Crystal; Space group; System; Method; Remark; Highest zone-center phonon [cm⁻¹]; experimental value
RuPt4NiSi4; Amm2; -; PBEsol; without LO-TO splitting; 407; -
CuNiPt2; P-1; -; PET-OMat-S (machine-learned potential); without LO-TO splitting; 226; -
RbMgAuTe2; I-4m2; -; PET-MAD-S 1.6 (machine-learned potential); without LO-TO splitting; 252; -
Cd2PbSe2Te; P3m1; -; MACE-MPA-0 (machine-learned potential); without LO-TO splitting; 149; -
Cs2UO2Cl4; C2/m; -; r2SCAN+D4; without LO-TO splitting; 910; highest zone-centre phonon = 922 cm⁻¹ (infrared spectroscopy)
Pd6NiAl2; Fmmm; -; SevenNet-0 (machine-learned potential); "doubtful: it relaxed to a cell whose proportions differ from the given one's by over 8%; without LO-TO splitting"; 280; -
Nb2Sn; I4/mmm; -; PBEsol; without LO-TO splitting; 215; -
FeAu2In2; P-3m1; -; PET-OMat-S (machine-learned potential); without LO-TO splitting; 148; -
Ti3RuZn2; P4/mmm; -; MACE-MPA-0 (machine-learned potential); without LO-TO splitting; 245; -
Nb8Ta; I4/mmm; -; MACE-MPA-0 (machine-learned potential); without LO-TO splitting; 178; -
TiNi2Al5; P2/m; -; HSE06; without LO-TO splitting; 439; -
Ag2ZnSiO4; C2/m; -; MACE-MPA-0 (machine-learned potential); without LO-TO splitting; 672; -
Ti2Pt6B; Fm-3m; -; PET-OMat-S (machine-learned potential); without LO-TO splitting; 570; -
SrCa2YTe4; P2/m; -; PBEsol; without LO-TO splitting; 200; -
LuHgSn2; P4/nmm; -; PET-OMAD-S (machine-learned potential); without LO-TO splitting; 137; -
C4H12Br4CuN2; C2/c; at 6 GPa; HSE06+D3; without LO-TO splitting; 3294; -